DFT results

compound  symmetry  case  method  result  experiment
TiOCl2  No. 44  -  HSE06  calculated band gap 3.32 eV  -
Li2HfWO6  R3  -  r2SCAN  hydrostatic charge constant (dh) 2.7 pC/N; lowest eigenvalue of the piezoelectric strain tensor d_3jk (field along polar axis 3) -1.2 pC/N; maximum shear-mode piezoelectric charge coefficient 25.0 pC/N; k²_max (thickness-shear mode) 17.4 %  -
PdCs2Cl6  No. 225  -  r2SCAN+rVV10  density ρ 3.75 g/cm3; E_hull (compound itself excluded from the hull) -76 meV atom⁻¹; E_coh per atom 3.07 eV per atom  -
AgH3F4  No. 148  -  r2SCAN+D4  conduction-band effective mass 0.65 m_e  -
TiK2TeO6  No. 225  -  r2SCAN, averaged at 300 K  mean hole effective mass mh* 1.86 m_e  -
double perovskite ScNaCs2Cl6  No. 225  -  r2SCAN+rVV10  conduction-band effective mass 4.09 m_e  -
Zn3Y2P4  No. 156  -  r2SCAN  magnetic moment 0.00 Bohr magnetons per atom  -
CdSrO2  No. 166  -  HSE06  calculated band gap 3.18 eV  -
Pd3K2Te4  No. 69  -  r2SCAN+rVV10  volume per atom 29.2 Å3/atom  -
Cs3NbO8  No. 121  -  DD-r2SCANH with spin-orbit coupling  calculated band gap 6.79 eV  -
MgGeI4  P21/m  -  r2SCAN+rVV10  density ρ 4.79 g/cm3; E_hull (compound itself excluded from the hull) 1 meV atom⁻¹; E_coh per atom 2.71 eV per atom  -
Zn2La  No. 74  -  r2SCAN  volume per atom 22.1 Å3/atom  volume = 23.00 Å³/atom (diffraction)
PtSbTe  P213  -  r2SCAN+rVV10  volume per atom 23.7 Å3/atom  -
ZnSrSbF  No. 129  -  HSE06  volume per atom 22.1 Å3/atom  -
Be2RbF5  No. 155  -  r2SCAN  high-frequency dielectric constant 1.78; minimum optical phonon frequency at q = 0 -41 1/cm; highest optical phonon frequency for q → 0 including the nonanalytic term 1039 1/cm  -
Ni3Zr  No. 194  -  r2SCAN  volume per atom 12.8 Å3/atom  -
TaScO4  No. 119  -  r2SCAN  magnetic moment 0.00 Bohr magnetons per atom  -
KAgC2  P4/mmm  -  self-consistent phonons (a learned potential corrected by r2SCAN, on DFT's structure as the potential relaxed it when warm)  F_vib(300 K, SCPH, r2SCAN-corrected MLIP) 13.1 meV atom⁻¹; mean atomic volume at 300 K by SCPH with an r²SCAN-corrected machine-learned force field 24.44 Å3/atom; σ^A(300 K) from SCPH with the geometry optimized by an r²SCAN-corrected ML potential 0.31  -
MgBeSe2  I-42d  -  HSE06  calculated smallest valence-to-conduction band separation at the same k-point 3.62 eV  -
KAuI4O12  No. 1  -  HSE06  calculated smallest valence-to-conduction band separation at the same k-point 3.64 eV  -
AlYLa2  No. 123  -  r2SCAN  ΔEf -0.20 eV per atom  -
ScTeCl  No. 12  -  HSE06  calculated band gap 1.82 eV  -
Ru2MgY3  No. 123  -  r2SCAN+rVV10  ΔEf -0.29 eV per atom  -
Th2Sb2AsSe  P4mm  -  phonons alone in PBEsol, at 300 K  electron mean free path λ (300 K) 16.1 nm  -
Pb5PtS4  R-3m  no spin  r2SCAN  ΔEf -0.51 eV per atom  -
NbBaO2N  No. 99  -  r2SCAN  high-frequency dielectric constant 5.36; minimum optical phonon frequency at q = 0 135 1/cm; highest optical phonon frequency for q → 0 including the nonanalytic term 922 1/cm; ω_min of the polar optical modes 135 1/cm; zero-frequency birefringence 2.85  -
BiAgLi2Se3  No. 9  -  r2SCAN+rVV10  ΔEf -0.74 eV per atom  -
PdCaSb  No. 62  -  r2SCAN+rVV10, from the Fermi surface  mean intraband plasma frequency 3.81 eV  -
MgCuCsTe2  No. 119  -  r2SCAN+rVV10  volume per atom 30.9 Å3/atom  -
TiCs2Se3  No. 63  -  the Bethe-Salpeter equation (on r2SCAN's bands)  BSE binding energy of the lowest singlet exciton 0.520 eV; energy offset ΔE of the lowest optically bright exciton from the lowest singlet state 27 meV; energy of the first non-dark singlet exciton relative to the lowest singlet 27 meV; total oscillator strength f_tot of the first bright exciton 1.11 per nm³; lowest bright exciton oscillator strength for optimally polarised light 3.3 per nm³  -
ordered Rb0.5K0.5GeCl3  No. 11  -  r2SCAN+rVV10  ΔEf -1.55 eV per atom  -
B2 TlY  -  -  anisotropic Eliashberg theory in PBEsol  superconducting transition temperature from anisotropic Eliashberg theory 0.2 K  -